{"formula": "potassium tetrafluoroaluminate", "sg": "P21/m", "xc": "DFT-HSE06", "computed band gap [eV]": 9.42}
{"formula": "InLa5Te4", "sg": "I4/m", "xc": "r2SCAN+rVV10", "computed band gap [eV]": 0.00}
{"formula": "SnSr4N4", "sg": "P21/c", "xc": "DD-r2SCANH with spin-orbit coupling", "computed band gap [eV]": 2.08}
{"formula": "TaLiCs2Te4", "sg": "Fddd", "xc": "r2SCAN+rVV10", "computed band gap [eV]": 1.63}
{"formula": "Zn3MgTe4", "sg": "P-43m", "experimental value": "Zn3MgTe4 (alloy, F-43m): band gap 2.4 eV (UV-vis-NIR transmittance)", "xc": "DFT-HSE06", "computed band gap [eV]": 2.31}
{"formula": "lead(IV) sulfide", "sg": "Fd-3m", "xc": "DFT-HSE06", "computed band gap [eV]": 1.02}
{"formula": "Ti2PbO6", "sg": "C2/m", "xc": "r2SCANh", "computed band gap [eV]": 2.21}
{"formula": "SbAs3Te6", "sg": "P21/m", "xc": "DFT-HSE06", "computed band gap [eV]": 0.67}
{"formula": "La5NaTe8", "sg": "I-4", "xc": "an optimally tuned hybrid with spin-orbit coupling", "computed band gap [eV]": 1.60}
{"formula": "Cu2SiS3", "sg": "Cmc21", "experimental value": "Cu2SiS3 (Cc): band gap 2.56 eV (powder)", "xc": "DD-RSH-CAM with spin-orbit coupling", "computed band gap [eV]": 2.83}
{"formula": "Ge2Sb2S5", "sg": "P-3m1", "xc": "r2SCAN+rVV10", "computed band gap [eV]": 0.00}
{"formula": "Ti3Sr2O8", "sg": "C2/m", "xc": "G0W0 with spin-orbit coupling", "computed band gap [eV]": 4.95}
{"formula": "PtMgP", "sg": "Pnma", "case": "spin polarisation off", "xc": "r2SCAN+rVV10", "computed band gap [eV]": 0.00}
{"formula": "PbCs6Se4", "sg": "P63mc", "xc": "DFT-HSE06", "computed band gap [eV]": 2.41}
{"formula": "HgCu2SiS4", "sg": "Pmn21", "xc": "DD-RSH-CAM with spin-orbit coupling", "computed band gap [eV]": 2.17}
{"formula": "NbTlB2O6", "sg": "Pna21", "xc": "DFT-HSE06", "computed band gap [eV]": 4.80}